DFT results

[r2SCAN+rVV10] C16H14N3O4Re (space group P21): calculated minimum vertical gap between the valence and conduction bands = 1.55 eV, bandgap calculated with spin–orbit coupling (SOC) = 1.53 eV
[HSE06] rhombohedral Rb3Np3ZrSe8 (space group R-3m): calculated minimum vertical gap between the valence and conduction bands = 1.32 eV
[HSE06] MgSn2F6 (space group P21/c): calculated minimum vertical gap between the valence and conduction bands = 5.34 eV, bandgap calculated with spin–orbit coupling (SOC) = 5.18 eV, calculated SOC-corrected minimum direct gap = 5.29 eV
[HSE06] monoclinic CrTaO4 (space group P2/c): calculated minimum vertical gap between the valence and conduction bands = 4.13 eV, bandgap calculated with spin–orbit coupling (SOC) = 3.94 eV [lab value: CrTaO4 (alloy, P42/mnm): band gap 2.82 eV (UV-vis diffuse reflectance)]
[HSE06] monoclinic Fe2CrCl8 (space group Cm): calculated minimum vertical gap between the valence and conduction bands = 1.35 eV
[HSE06] cubic Bi2ZnS4 (space group Fd-3m): calculated minimum vertical gap between the valence and conduction bands = 2.01 eV, bandgap calculated with spin–orbit coupling (SOC) = 0.84 eV, calculated SOC-corrected minimum direct gap = 1.88 eV
[r2SCAN] orthorhombic AgScF4 (space group Cmmm): calculated minimum vertical gap between the valence and conduction bands = 3.24 eV
[HSE06] tetragonal RbZn4P3 (space group P4/mmm): calculated minimum vertical gap between the valence and conduction bands = 0.98 eV, bandgap calculated with spin–orbit coupling (SOC) = 0.96 eV